Simulation summary

MgZnSe2, (11-20) film, about 8 Å thick ({110} on the underlying cubic axes), with O for the outermost Se by PBE+D3 → electron affinity 3.75 eV
indium(II) telluride (InTe) [No. 12], (110) facet, 16.6 Å thick film by PBEsol → electron affinity 5.05 eV
tungsten(IV) telluride (WTe2), scandium at the tungsten position (ScW) in a sheet, on 1 of 12 sublattice sites by r2SCAN+rVV10 (remark: doubtful) → electron affinity 4.57 eV
cubic aluminum monophosphide (110), 3.9 Å thick film by PBEsol → electron affinity 3.86 eV
NbO5V (010) [No. 8], 3.7 Å thick film by r2SCAN → electron affinity 4.51 eV
anatase-type zirconium(IV) oxide (001) [No. 141], 13.3 Å thick film by SCAN → electron affinity 2.54 eV [measured: ZrO2 (phase not stated): electron affinity = 2.5 eV]
Ga5In3Se8, 2D sheet by PBEsol → electron affinity 4.15 eV
rhombohedral tungsten(IV) sulfide, 2D sheet, 3-layer by PBE+D3(BJ) (remark: doubtful) → electron affinity 3.89 eV
SiSn (11-20) [No. 166], H-terminated 8.5 Å slab by PBE → electron affinity 3.74 eV
AlIn3N4 (11-20) [No. 156], 3.4 Å thick film by HSE06@PBE → electron affinity 4.00 eV
disilicon dinitride oxide (Si2N2O) [No. 36], (010) facet, 11.0 Å thick film by PBE → electron affinity 3.41 eV
AlLi2O4V (100) [No. 59], 6.0 Å thick film by PBEsol → electron affinity 2.41 eV
hafnium titanate (HfTiO4) [No. 4], (100) facet, 9.7 Å thick film by PBEsol → electron affinity 4.95 eV
indium(II) selenide (InSe) [No. 160], 2D sheet, 3-layer by HSE06@PBE → electron affinity 4.44 eV [measured: InSe (layered, R3m): electron affinity = 4.45 eV (few layers)]
CdTe2Zn (11-20) [No. 156], 6.6 Å thick film by r2SCAN → electron affinity 3.40 eV
HfO4Sn (010) [No. 65], 13.6 Å thick film by PBEsol → electron affinity 5.58 eV
CdPbS2 (100) [No. 31], 7.7 Å thick film by LDA → electron affinity 3.98 eV
rhombohedral Bi2Se3 [R-3m], sheet, 2 layers by HSE06 → electron affinity 4.96 eV
Mg2S3SeZn2 (11-20) [No. 156], 7.9 Å thick film by PBEsol → electron affinity 3.44 eV
alpha-lithium aluminium oxide (11-20), 4.2 Å thick film by PBE+D3(BJ) → electron affinity 2.75 eV
AlBN2, carbon at the nitrogen position (CN) (next to 2 B) in a sheet, on 1 of 16 sublattice sites by PBE+D4 → electron affinity 4.11 eV
InScSe3 [No. 156], 2D sheet, 1-layer slab by optB88-vdW (remark: doubtful) → electron affinity 4.19 eV
Sn2GeSi [R3m], (11-20) surface, 8.6 Å film, hydrogen-capped by HSEsol → electron affinity 3.41 eV
caesium chloride (CsCl), slab model of the (110) surface, ca. 8 Å thick by r2SCAN → electron affinity 0.45 eV